According to r2SCAN, Lu<sub>5</sub>GaTe<sub>4</sub> (space group I4/m) has a calculated density of 8.94 g/cc, a formation energy with respect to competing phases of 10 meV/atom, an energy of cohesion of 4.59 eV atom⁻¹ and a DOS at E<sub>F</sub> of 0.33 per eV per atom.

At the r2SCAN level, the (110) facet of dinickel phosphide (Ni<sub>2</sub>P) (space group Fm-3m) (remark: on (110), nearest to Ni) shows a DFT-r2SCAN reaction barrier for H<sub>2</sub>O dissociation starting from the free molecule and clean surface of 0.44 eV, a ΔE‡_diss(H<sub>2</sub>O*, r²SCAN) of 0.83 eV, an energy of the H<sub>2</sub>O dissociation transition state with the r2SCAN functional of 0.44 eV and a H<sub>2</sub>O dissociated-state energy with the fragments next to each other (r2SCAN meta-GGA) of -0.76 eV.

At the G0W0 from r2SCAN (with r2SCAN's spin-orbit coupling added) level, Hg<sub>3</sub>CrO<sub>5</sub> (space group P3) shows a calculated G0W0+SOC direct band gap of 3.01 eV and a calculated minimum direct gap minus fundamental gap from G0W0 with spin-orbit coupling of 0.00 eV.

At the r2SCAN level, LiMg<sub>2</sub>ZnInO<sub>5</sub> (space group Cm) shows a cell volume per atom of 10 Å3/atom.

At the r2SCANh level, Ge<sub>53</sub>Te (space group F-43m) shows a net magnetic moment μ of 0.0 μ_B/atom.

At the r2SCAN level, Al2PBr3 (space group I-42d) shows a net magnetic moment μ of 0.0 μ_B/atom.

According to HSE06, AgVMoTeO8 (space group P-1) has a calculated min. direct gap of 3.53 eV.

According to r2SCAN, the (10-12) Ti<sub>5</sub>N<sub>4</sub> surface (space group P-3m1) has a surface energy of 2.0 J/m2.

Measurements on Na2CrO4 (Cmcm) find a volume of 13.84 Å³/atom (diffraction). According to r2SCAN, disodium chromate (Na<sub>2</sub>CrO<sub>4</sub>) (space group Fddd) has a cell volume per atom of 14 Å3/atom.

At the r2SCAN level, the (112) facet of barium monoxide (BaO) (space group I4<sub>1</sub>md) (remark: may be polar) shows a surface energy of 0.7 J/m2.

At the HSE06 level, KTlGaAlSe<sub>4</sub> (space group P-42c) shows a cell volume per atom of 27 Å3/atom.

At the r2SCAN level, FeCo<sub>7</sub> (space group Fm-3m) shows a G of 93 GPa and an E of 243 GPa.

At the r2SCAN+rVV10 level, the (001) TlDyP<sub>2</sub>Se<sub>6</sub> surface (space group P2<sub>1</sub>) (another cut) shows a surface energy of 0.3 J/m2.

At the r2SCAN+rVV10 level, Cs<sub>20</sub>Ag<sub>8</sub>BiAu<sub>2</sub>Ta<sub>9</sub>Te<sub>40</sub> (space group F222) shows a cell volume per atom of 40 Å3/atom.

According to r2SCAN, TlMg5Cd2InTe8 (space group P21/m) has an E<sub>f</sub> of -0.8 eV atom⁻¹.

According to r2SCAN, MoSb<sub>2</sub>Te (space group P-1) has a calculated density of 7.14 g/cc, a formation energy with respect to competing phases of 0 meV/atom, an energy of cohesion of 3.39 eV atom⁻¹ and a DOS at E<sub>F</sub> of 0.16 per eV per atom.

At the r2SCAN+rVV10 level, the (001) surface of Ba11Ca6MgB12N24 (space group Cm) shows a surface energy of 0.9 J/m2.

At the r2SCAN level, Ni26RuPt50Zn (space group P3) shows a calculated density of 17.32 g/cc, a formation energy with respect to competing phases of 0 meV/atom, an energy of cohesion of 5.43 eV atom⁻¹ and a DOS at E<sub>F</sub> of 0.47 per eV per atom.

At the r2SCAN+rVV10 level, B2 ruthenium monosilicide shows a mean surface energy of the equilibrium morphology of 2.04 J/m2, a flatness of the equilibrium crystal shape of 1, an elongation of the Wulff polyhedron of 1, an equilibrium morphology sphericity of 0.93 and a 5 nm particle formation energy of -0.463 eV atom⁻¹.

According to r2SCAN, the (101) Tm<sub>2</sub>Ni<sub>3</sub>Si<sub>5</sub> surface (space group Ibam) (no spin) has a surface energy of 1.5 J/m2.

According to r2SCAN+rVV10, Ce2Ac2O7 (space group Fd-3m) has an E<sub>f</sub> of -3.7 eV atom⁻¹.

At the r2SCAN+U level, CaNiO<sub>2</sub> (space group R-3m) shows a G of 88 GPa and an E of 223 GPa.

According to r2SCAN+rVV10, KLaTe<sub>2</sub> (space group R-3m) has a formation energy with respect to competing phases of -90 meV/atom.

At the r2SCAN level, Tc<sub>3</sub>Co (space group Pmmn) (remark: the magnetic order is undecided) shows a net magnetic moment μ of 0.4 μ_B/atom.

At the r2SCANh level, CsCa8Ga8GeTa3Si6O42 (space group P1) shows a cell volume per atom of 13 Å3/atom.

At the r2SCAN level, Ca<sub>2</sub>Pd<sub>6</sub>Si (space group R-3m) shows an E<sub>f</sub> of -0.8 eV atom⁻¹.

At the r2SCAN level, Rh<sub>2</sub>Pd<sub>5</sub>Au<sub>6</sub>Hg<sub>2</sub>Cd<sub>12</sub> (space group C2/m) shows a cell volume per atom of 18 Å3/atom.

At the r2SCAN+U level, the (100) Hg<sub>2</sub>Ni<sub>3</sub>O<sub>8</sub> surface (space group C2/m) (on: cation) shows an E<sub>ad</sub> of H<sub>2</sub>O on a metal(loid) cation of -0.89 eV, an E<sub>ad</sub> of NH<sub>3</sub> on a metal(loid) cation of -1.26 eV and a relative energy of adsorption ΔE<sub>ad</sub>(H<sub>2</sub>O) − ΔE<sub>ad</sub>(NH<sub>3</sub>) at a surface metal or metalloid ion of 0.37 eV.

At the r2SCAN level, the (01-12) TiVO<sub>3</sub> surface (space group R3c) (remark: may be polar) shows a surface energy of 1.5 J/m2.

Experiment gives ZnTiO3 (R-3) a band gap of 3.1 eV and a density of 5.12 g/cm³ (298 K). According to PBE0, zinc metatitanate (ZnTiO<sub>3</sub>) (space group Imma) has a calculated min. direct gap of 4.93 eV and a calculated density of 4.81 g/cc.

At the r2SCAN+U, scaled to measurement level, zinc orthosilicate-IV shows a Mn²⁺ luminescence energy from r2SCAN+U of 2.03 eV.

According to PBEsol, the (21-30) LaNi<sub>2</sub>Ir<sub>3</sub> surface (space group P6/mmm) (no spin) has a surface energy of 2.4 J/m2.